As measured, SiO2 (P42/mnm) at ambient pressure has an optical gap of 8.75 eV (single crystal, 290 K, optical absorption threshold). GW (G0W0@PBEsol) predicts that stishovite (silica) (at 2.5 GPa) has a calculated band gap of 8.34 eV.